First-principles data

crystal, space group, functional, calculated band-gap energy [eV], experiment
PaRbS2, R-3m, HSE06, 0.0, -
RbB3N2H12, P21/c, HSE06, 7.5, -
TlNa, P63/mmc, r2SCAN, 0.0, -
Ba3Pd4Zn2In2, P-3m1, r2SCAN, 0.0, -
hauerite (MnS2), -, HSE06, 2.2, band gap = 2.0 eV (approximate value quoted from Zhou et al.)
Np3AlRb2O12, R-3m, HSE06, 0.0, -
NpFr4F10, I4/m, r2SCAN+U, 0.6, -
Ga3In5, Cmmm, r2SCAN, 0.0, -